ICl3 (P-1): theory against experiment

Density. Calculations give 3.17 g/cm³ with r2SCAN+D4, 3.28 g/cm³ with r2SCAN+rVV10, 3.22 g/cm³ with rev-vdW-DF2 and 2.891 g/cm³ with HSE06+D3. Measurements give 3.2 g/cm³ (triclinic, 298 K) and 3.19 g/cm³.

Formation energy. Calculations give -0.355 eV/atom with r2SCAN+rVV10, -0.424 eV/atom with r2SCAN+D3(BJ), -0.349 eV/atom with rev-vdW-DF2 and -0.334 eV/atom with r2SCAN+D4. In the lab it is -21.8 kcal/mol, or -0.236 eV/atom (formation enthalpy, 298 K), -88.5 kJ/mol, or -0.229 eV/atom (formation enthalpy, 298 K) and -88 kJ/mol, or -0.228 eV/atom (formation enthalpy, 298 K).

Volume. Calculations give 29.51 Å³/atom with r2SCAN+rVV10, 29.94 Å³/atom with r2SCAN+D3(BJ), 27.63 Å³/atom with PET-OMAD-S+D3(BJ) (machine-learned potential), 33.5 Å³/atom with HSE06+D3, 29.79 Å³/atom with rVV10, 30.53 Å³/atom with r2SCAN+D4, 29.8 Å³/atom with rev-vdW-DF2 and 26.19 Å³/atom with PBEsol+D3. Experiment gives 30.47 Å³/atom (diffraction) and 29.24 Å³/atom (123 K, diffraction).